Computed values

With Boltzmann equation in PET-OMat, on a structure that the potential relaxed and DFT didn't, we obtain for NaNpO6Sb (No. 149) (temperature: 300) a mean LTC at 300 K (phonon Boltzmann equation, machine-learned force field) of 4.51 W m⁻¹ K⁻¹, a MLIP-BTE lattice thermal conductivity κ_L in the best-conducting direction at 300 K of 6.24 W m⁻¹ K⁻¹, a κ_L along the lowest-κ direction at 300 K (MLIP, BTE) of 1.05 W m⁻¹ K⁻¹, a highest-to-lowest directional ratio of lattice thermal conductivity κ_l at 300 K obtained by solving the BTE with a machine learning potential (MLP) of 5.91, an average lattice thermal conductivity without isotope scattering at 300 K from the Boltzmann transport equation with a machine-learned interatomic potential of 4.52 W m⁻¹ K⁻¹ and a mean frequency-normalised phonon linewidth at 300 K from MLIP-based Boltzmann transport of 3.20 %.
With Boltzmann equation in PET-MAD, on a structure that the potential relaxed and DFT didn't, we obtain for ordered Ga0.75Al0.25N (No. 31) (temperature: 300) a mean LTC at 300 K (phonon Boltzmann equation, machine-learned force field) of 122.56 W m⁻¹ K⁻¹, a MLIP-BTE lattice thermal conductivity κ_L in the best-conducting direction at 300 K of 126.99 W m⁻¹ K⁻¹, a κ_L along the lowest-κ direction at 300 K (MLIP, BTE) of 117.81 W m⁻¹ K⁻¹, a highest-to-lowest directional ratio of lattice thermal conductivity κ_l at 300 K obtained by solving the BTE with a machine learning potential (MLP) of 1.08, an average lattice thermal conductivity without isotope scattering at 300 K from the Boltzmann transport equation with a machine-learned interatomic potential of 130.67 W m⁻¹ K⁻¹ and a mean frequency-normalised phonon linewidth at 300 K from MLIP-based Boltzmann transport of 0.34 %.
With Boltzmann equation in PET-MAD, on a structure that the potential relaxed and DFT didn't, we obtain for CdCuSb5Si3 (No. 1) (temperature: 300) a mean LTC at 300 K (phonon Boltzmann equation, machine-learned force field) of 9.18 W m⁻¹ K⁻¹, a MLIP-BTE lattice thermal conductivity κ_L in the best-conducting direction at 300 K of 9.64 W m⁻¹ K⁻¹, a κ_L along the lowest-κ direction at 300 K (MLIP, BTE) of 8.86 W m⁻¹ K⁻¹, a highest-to-lowest directional ratio of lattice thermal conductivity κ_l at 300 K obtained by solving the BTE with a machine learning potential (MLP) of 1.09, an average lattice thermal conductivity without isotope scattering at 300 K from the Boltzmann transport equation with a machine-learned interatomic potential of 9.32 W m⁻¹ K⁻¹ and a mean frequency-normalised phonon linewidth at 300 K from MLIP-based Boltzmann transport of 0.93 %.
With Boltzmann equation in PET-MAD, on a structure that the potential relaxed and DFT didn't, we obtain for GaLiO2 (No. 166) (temperature: 300) a mean LTC at 300 K (phonon Boltzmann equation, machine-learned force field) of 9.91 W m⁻¹ K⁻¹, a MLIP-BTE lattice thermal conductivity κ_L in the best-conducting direction at 300 K of 12.03 W m⁻¹ K⁻¹, a κ_L along the lowest-κ direction at 300 K (MLIP, BTE) of 5.65 W m⁻¹ K⁻¹, a highest-to-lowest directional ratio of lattice thermal conductivity κ_l at 300 K obtained by solving the BTE with a machine learning potential (MLP) of 2.13, an average lattice thermal conductivity without isotope scattering at 300 K from the Boltzmann transport equation with a machine-learned interatomic potential of 10.02 W m⁻¹ K⁻¹ and a mean frequency-normalised phonon linewidth at 300 K from MLIP-based Boltzmann transport of 3.80 %. In the lab, GaLiO2 (Pna21) shows a thermal conductivity of 17 W/(m K) (single crystal, 295 K, 3-omega).
Calculations on Al4As8Cu2Si3Te (No. 1) (temperature: 300) with Boltzmann equation in PET-MAD, on a structure that the potential relaxed and DFT didn't yield a mean LTC at 300 K (phonon Boltzmann equation, machine-learned force field) of 13.66 W m⁻¹ K⁻¹, a MLIP-BTE lattice thermal conductivity κ_L in the best-conducting direction at 300 K of 15.46 W m⁻¹ K⁻¹, a κ_L along the lowest-κ direction at 300 K (MLIP, BTE) of 11.42 W m⁻¹ K⁻¹, a highest-to-lowest directional ratio of lattice thermal conductivity κ_l at 300 K obtained by solving the BTE with a machine learning potential (MLP) of 1.35, an average lattice thermal conductivity without isotope scattering at 300 K from the Boltzmann transport equation with a machine-learned interatomic potential of 13.85 W m⁻¹ K⁻¹ and a mean frequency-normalised phonon linewidth at 300 K from MLIP-based Boltzmann transport of 0.66 %.
Calculations on LiCaN (P42/mmc) (temperature: 300) with Boltzmann equation in PET-MAD, on a structure that the potential relaxed and DFT didn't yield a mean LTC at 300 K (phonon Boltzmann equation, machine-learned force field) of 12.63 W m⁻¹ K⁻¹, a MLIP-BTE lattice thermal conductivity κ_L in the best-conducting direction at 300 K of 13.95 W m⁻¹ K⁻¹, a κ_L along the lowest-κ direction at 300 K (MLIP, BTE) of 10.00 W m⁻¹ K⁻¹, a highest-to-lowest directional ratio of lattice thermal conductivity κ_l at 300 K obtained by solving the BTE with a machine learning potential (MLP) of 1.40, an average lattice thermal conductivity without isotope scattering at 300 K from the Boltzmann transport equation with a machine-learned interatomic potential of 13.10 W m⁻¹ K⁻¹ and a mean frequency-normalised phonon linewidth at 300 K from MLIP-based Boltzmann transport of 1.74 %.
With Boltzmann equation in PET-MAD, on a structure that the potential relaxed and DFT didn't, we obtain for GaO4Ta (No. 109) (temperature: 300) a mean LTC at 300 K (phonon Boltzmann equation, machine-learned force field) of 7.69 W m⁻¹ K⁻¹, a MLIP-BTE lattice thermal conductivity κ_L in the best-conducting direction at 300 K of 9.30 W m⁻¹ K⁻¹, a κ_L along the lowest-κ direction at 300 K (MLIP, BTE) of 6.89 W m⁻¹ K⁻¹, a highest-to-lowest directional ratio of lattice thermal conductivity κ_l at 300 K obtained by solving the BTE with a machine learning potential (MLP) of 1.35, an average lattice thermal conductivity without isotope scattering at 300 K from the Boltzmann transport equation with a machine-learned interatomic potential of 7.71 W m⁻¹ K⁻¹ and a mean frequency-normalised phonon linewidth at 300 K from MLIP-based Boltzmann transport of 2.67 %.
With Boltzmann equation in PET-MAD, on a structure that the potential relaxed and DFT didn't, we obtain for FNaO10V4 (No. 42) (temperature: 300) a mean LTC at 300 K (phonon Boltzmann equation, machine-learned force field) of 1.57 W m⁻¹ K⁻¹, a MLIP-BTE lattice thermal conductivity κ_L in the best-conducting direction at 300 K of 2.32 W m⁻¹ K⁻¹, a κ_L along the lowest-κ direction at 300 K (MLIP, BTE) of 0.73 W m⁻¹ K⁻¹, a highest-to-lowest directional ratio of lattice thermal conductivity κ_l at 300 K obtained by solving the BTE with a machine learning potential (MLP) of 3.15, an average lattice thermal conductivity without isotope scattering at 300 K from the Boltzmann transport equation with a machine-learned interatomic potential of 1.57 W m⁻¹ K⁻¹ and a mean frequency-normalised phonon linewidth at 300 K from MLIP-based Boltzmann transport of 6.30 %.
With Boltzmann equation in PET-MAD, on a structure that the potential relaxed and DFT didn't, we obtain for CdCsSb (No. 198) (temperature: 300) a mean LTC at 300 K (phonon Boltzmann equation, machine-learned force field) of 1.15 W m⁻¹ K⁻¹, a MLIP-BTE lattice thermal conductivity κ_L in the best-conducting direction at 300 K of 1.15 W m⁻¹ K⁻¹, a κ_L along the lowest-κ direction at 300 K (MLIP, BTE) of 1.15 W m⁻¹ K⁻¹, a highest-to-lowest directional ratio of lattice thermal conductivity κ_l at 300 K obtained by solving the BTE with a machine learning potential (MLP) of 1.00, an average lattice thermal conductivity without isotope scattering at 300 K from the Boltzmann transport equation with a machine-learned interatomic potential of 1.16 W m⁻¹ K⁻¹ and a mean frequency-normalised phonon linewidth at 300 K from MLIP-based Boltzmann transport of 1.90 %.
Calculations on AlNb3O6 (No. 182) (temperature: 300) with Boltzmann equation in PET-MAD, on a structure that the potential relaxed and DFT didn't yield a mean LTC at 300 K (phonon Boltzmann equation, machine-learned force field) of 22.04 W m⁻¹ K⁻¹, a MLIP-BTE lattice thermal conductivity κ_L in the best-conducting direction at 300 K of 26.60 W m⁻¹ K⁻¹, a κ_L along the lowest-κ direction at 300 K (MLIP, BTE) of 12.92 W m⁻¹ K⁻¹, a highest-to-lowest directional ratio of lattice thermal conductivity κ_l at 300 K obtained by solving the BTE with a machine learning potential (MLP) of 2.06, an average lattice thermal conductivity without isotope scattering at 300 K from the Boltzmann transport equation with a machine-learned interatomic potential of 22.25 W m⁻¹ K⁻¹ and a mean frequency-normalised phonon linewidth at 300 K from MLIP-based Boltzmann transport of 0.74 %.
Calculations on AlGaOs3Si3 (No. 2) (temperature: 300) with Boltzmann equation in PET-MAD, on a structure that the potential relaxed and DFT didn't yield a mean LTC at 300 K (phonon Boltzmann equation, machine-learned force field) of 8.58 W m⁻¹ K⁻¹, a MLIP-BTE lattice thermal conductivity κ_L in the best-conducting direction at 300 K of 9.65 W m⁻¹ K⁻¹, a κ_L along the lowest-κ direction at 300 K (MLIP, BTE) of 7.37 W m⁻¹ K⁻¹, a highest-to-lowest directional ratio of lattice thermal conductivity κ_l at 300 K obtained by solving the BTE with a machine learning potential (MLP) of 1.31, an average lattice thermal conductivity without isotope scattering at 300 K from the Boltzmann transport equation with a machine-learned interatomic potential of 8.66 W m⁻¹ K⁻¹ and a mean frequency-normalised phonon linewidth at 300 K from MLIP-based Boltzmann transport of 1.08 %.
Calculations on HfWRe2N6 (Amm2) (temperature: 300) with Boltzmann equation in PET-MAD, on a structure that the potential relaxed and DFT didn't yield a mean LTC at 300 K (phonon Boltzmann equation, machine-learned force field) of 33.40 W m⁻¹ K⁻¹, a MLIP-BTE lattice thermal conductivity κ_L in the best-conducting direction at 300 K of 39.62 W m⁻¹ K⁻¹, a κ_L along the lowest-κ direction at 300 K (MLIP, BTE) of 21.29 W m⁻¹ K⁻¹, a highest-to-lowest directional ratio of lattice thermal conductivity κ_l at 300 K obtained by solving the BTE with a machine learning potential (MLP) of 1.86, an average lattice thermal conductivity without isotope scattering at 300 K from the Boltzmann transport equation with a machine-learned interatomic potential of 34.58 W m⁻¹ K⁻¹ and a mean frequency-normalised phonon linewidth at 300 K from MLIP-based Boltzmann transport of 0.38 %.
Calculations on CaPo (P63/mmc) (temperature: 300) with Boltzmann equation in PET-MAD, on a structure that the potential relaxed and DFT didn't yield a mean LTC at 300 K (phonon Boltzmann equation, machine-learned force field) of 3.46 W m⁻¹ K⁻¹, a MLIP-BTE lattice thermal conductivity κ_L in the best-conducting direction at 300 K of 3.51 W m⁻¹ K⁻¹, a κ_L along the lowest-κ direction at 300 K (MLIP, BTE) of 3.43 W m⁻¹ K⁻¹, a highest-to-lowest directional ratio of lattice thermal conductivity κ_l at 300 K obtained by solving the BTE with a machine learning potential (MLP) of 1.02, an average lattice thermal conductivity without isotope scattering at 300 K from the Boltzmann transport equation with a machine-learned interatomic potential of 3.47 W m⁻¹ K⁻¹ and a mean frequency-normalised phonon linewidth at 300 K from MLIP-based Boltzmann transport of 2.61 %.
Calculations on CsO6TeV (No. 62) (temperature: 300) with Boltzmann equation in PET-MAD, on a structure that the potential relaxed and DFT didn't yield a mean LTC at 300 K (phonon Boltzmann equation, machine-learned force field) of 3.52 W m⁻¹ K⁻¹, a MLIP-BTE lattice thermal conductivity κ_L in the best-conducting direction at 300 K of 4.15 W m⁻¹ K⁻¹, a κ_L along the lowest-κ direction at 300 K (MLIP, BTE) of 3.13 W m⁻¹ K⁻¹, a highest-to-lowest directional ratio of lattice thermal conductivity κ_l at 300 K obtained by solving the BTE with a machine learning potential (MLP) of 1.33, an average lattice thermal conductivity without isotope scattering at 300 K from the Boltzmann transport equation with a machine-learned interatomic potential of 3.54 W m⁻¹ K⁻¹ and a mean frequency-normalised phonon linewidth at 300 K from MLIP-based Boltzmann transport of 1.85 %.
With Boltzmann equation in PET-MAD, on a structure that the potential relaxed and DFT didn't, we obtain for Ge3Li2N4O4Zn3 (No. 17) (temperature: 300) a mean LTC at 300 K (phonon Boltzmann equation, machine-learned force field) of 21.29 W m⁻¹ K⁻¹, an average lattice thermal conductivity without isotope scattering at 300 K from the Boltzmann transport equation with a machine-learned interatomic potential of 23.38 W m⁻¹ K⁻¹, a mean frequency-normalised phonon linewidth at 300 K from MLIP-based Boltzmann transport of 0.62 %, a relative weight of the Wigner coherence term in κ_lat at 300 K (BTE with an ML interatomic potential) of 1.49 %, a τ_4ph⁻¹/τ_tot⁻¹ for heat-carrying phonons at T = 300 K (machine-learned potential, Boltzmann equation) of 3.7 % and a MFP below which phonons contribute 50% of κ_lat at 300 K (ML potential, BTE) of 129.1 nm.
Calculations on Al2As4SiZn (No. 121) (temperature: 300) with Boltzmann equation in PET-MAD, on a structure that the potential relaxed and DFT didn't yield a mean LTC at 300 K (phonon Boltzmann equation, machine-learned force field) of 32.61 W m⁻¹ K⁻¹, a MLIP-BTE lattice thermal conductivity κ_L in the best-conducting direction at 300 K of 32.98 W m⁻¹ K⁻¹, a κ_L along the lowest-κ direction at 300 K (MLIP, BTE) of 31.88 W m⁻¹ K⁻¹, a highest-to-lowest directional ratio of lattice thermal conductivity κ_l at 300 K obtained by solving the BTE with a machine learning potential (MLP) of 1.03, an average lattice thermal conductivity without isotope scattering at 300 K from the Boltzmann transport equation with a machine-learned interatomic potential of 34.00 W m⁻¹ K⁻¹ and a mean frequency-normalised phonon linewidth at 300 K from MLIP-based Boltzmann transport of 0.40 %.